Simulation summary

When the (10-10) surface of Hf6VAs2 in P-62m (6.4 Å film) is calculated with HISS, the computed energy band gap is 0.00 eV.
We ran r2SCAN+D4+SOC on Ba₂BiHgSb in Cmc2₁ (remark: doubtful: the gap is so narrow that the bands may be crossed or inverted) and found that its computed energy band gap is 0.02 eV.
We ran WC on RuAl2 in I4/mmm and found that its computed energy band gap is 0.00 eV. In the lab, RuAl2 (Fddd) shows a band gap of 0.3 eV (polycrystal, 95% dense, Arrhenius fit of resistivity above 500 K).
We ran r2SCAN on MgZnW2O8 in P2 and found that its computed energy band gap is 3.50 eV.
We ran vdW-DF-cx on NiTi₃ in P4/mmm and found that its computed energy band gap is 0.00 eV.
We ran PBEsol on ordered TaNbSe₁.₅S₁.₅ in Pm and found that its computed energy band gap is 0.00 eV.
When YSc2Al2N5 in C2/m is calculated with HSE06, the computed energy band gap is 1.87 eV.
When Sn3CSi12 in Fmm2 is calculated with HSE06, the computed energy band gap is 0.72 eV.
When the (110) facet of CN₂NbTi₂ in I4/mmm (8.6 Å thick layer) is calculated with r2SCAN+D3(BJ)-ATM, the computed energy band gap is 0.00 eV.
We ran PBEsol on ordered Na₀.₇₅Li₀.₂₅RuO₂ in C2/m and found that its computed energy band gap is 0.00 eV.
We ran LDA on the (101) facet of Au₂Sn in I4/mmm (13.6 Å thick layer) and found that its computed energy band gap is 0.00 eV.
We ran HISS on Co₂MgNb in Fm3̄m and found that its computed energy band gap is 0.00 eV.